First-principles data

- platinum diselenide (PtSe$_{2}$), 2D sheet: hybrid DFT (HSE06) (remark: doubtful: the k-points may have missed a band edge, or a crossing of bands) calculated bandgap energy 2.0 eV
- AlGa$_{2}$As$_{3}$ (I$\bar{4}$m2), Al$_{\mathrm{Ga}}^{×}$ center, 54-atom simulation cell: DFT-PBE mean outward displacement of first-shell atoms from the defect site -0.012 Å, greatest distance moved by any host atom 0.013 Å
- η2-AlCu: MACE-MPA-0 (machine-learned potential) average volume per atom 14 Å^3/atom; vs observed: volume = 14.03 Å³/atom (diffraction)
- SnGe4Si (P3m1), neutral Sn-on-Ge antisite (next to 3 Ge and 1 Sn), 24-atom cell: DFT-PBE electronic DOS in a window of about ±0.4 eV centered on the Fermi energy 0.064 states/eV per atom
- GaAlAs$_{2}$ (P3m1), Mg$_{\mathrm{Al}}$ center (site 2 of 2), on 1 of 8 sublattice sites: DFT-PBE (remark: doubtful: it includes the strain energy of another functional's geometry) substitution energy E$_{sub}$ 0.7 eV
- ice VIII (H2O) (I41/amd), N substituting for O, 25% N: PBE+D3 net magnetic moment of the simulation cell (spin only) 1 Bohr magnetons, maximum local spin moment 0.315 Bohr magnetons
- rhombohedral CrCl3 (R-3), sheet, 1 layer: hybrid DFT (HSE06) valence band maximum below the vacuum level 8.5 eV
- WMoN$_{2}$ (P3m1), P$_{\mathrm{N}}$ center (next to 1 Mo and 3 W), on 1 of 18 sublattice sites: DFT-PBEsol electronic DOS in a window of about ±0.4 eV centered on the Fermi energy 0.647 states/eV per atom
- InAl2N3 (Cmc21): DFT-PBEsol a-axis length 9.757 Å, unit cell dimension b 5.611 Å, unit-cell edge length c 5.208 Å, crystallographic density D$_{x}$ 4.911 g/cm3, mean nearest-neighbour (NN) spacing 1.937 Å, average distance d$_{avg}$ from Al to the 4 nearest atoms 1.896 Å
- RuAl$_{2}$ (I4/mmm), Fe$_{\mathrm{Ru}}$ center, (001)-oriented, in-plane biaxial strain of -0.5%, 1 of 9 sites doped: rVV10 (remark: doubtful: it includes the strain energy of another functional's geometry) substitution energy E$_{sub}$ 0.8 eV
- t-tellurium, As$_{\mathrm{Te}}$ center, on 1 of 27 sublattice sites: SevenNet-l3i5+D3(BJ) (machine-learned potential) substitution energy E$_{sub}$ 0.0 eV
- K$_{2}$ClBr (R$\bar{3}$m), S$_{\mathrm{Cl}}$ center, on 1 of 7 sublattice sites: DFT-PBEsol calculated largest spacing between adjacent energy levels near the Fermi level 3.331 eV, calculated gap between the highest occupied and lowest unoccupied levels 0.350 eV
- Ge$_{3}$Si$_{3}$N$_{8}$ (R$\bar{3}$m): rSCAN (remark: doubtful: it includes the strain energy of another functional's geometry) ΔH$_{f}$ -0.6 eV/atom
- CoPd (R-3m), (11-20) surface, 8.0 Å film: WC calculated bandgap energy 0.0 eV; vs observed: bulk Pd0.5Co0.5 (alloy): band gap = 0 eV (metallic, no gap)
- NbWS$_{2}$Se$_{2}$ (Cm), 2D sheet, layer number N = 1: PBE+D3(BJ) ΔH$_{f}$ -0.8 eV/atom
- HZO (HfZrO$_{4}$) (P$\bar{4}$m2), Zr$_{\mathrm{i}}^{×}$ center, 24-atom simulation cell, with respect to the elemental phases: DFT-PBE (remark: doubtful: it includes the strain energy of another functional's geometry) defect formation energy 4.4 eV
- BaCdAsF (100) (P4/nmm), 6.6 Å thin film: DFT (r2SCAN) surface energy per unit area 0.7 J/m^2
- BaTaS3, (10-10) film, about 12 Å thick, with Te for the outermost S: DFT-PBE (remark: doubtful) electronic DOS in a window of about ±0.2 eV centered on the Fermi energy 0.325 states/eV per atom
- GaAlAsBi (11$\bar{2}$0) (R3m), 12.6 Å thin film: DFT (LDA) surface energy per unit area 0.5 J/m^2
- indium tantalate (InTaO$_{4}$) (Cmc2$_{1}$): DFT (r2SCAN) ΔH$_{f}$ -2.5 eV/atom
- tungsten mononitride (WN) (P6$_{3}$mc): DFT-PBE average volume per atom 12 Å^3/atom; vs observed: WN (P-6m2): volume = 10.23 Å³/atom (diffraction)
- TaTiMo10 (I4/mmm): PW91 ΔH$_{f}$ -0.1 eV/atom
- rhombohedral graphite (C) (R-3m), sheet, 2 layers: MS2 (remark: doubtful) work function Φ 4.1 eV; vs observed: C (graphene monolayer, P63/mmc): work function = 4.4 eV (monolayer, UPS)
- PtRhNiAl$_{3}$ (P4mm): DFT (LDA) (remark: doubtful: the average over energy may be far from the value at the Fermi level itself, and can even change the other way) electronic DOS in a window of about ±0.4 eV centered on the Fermi energy 0.412 states/eV per atom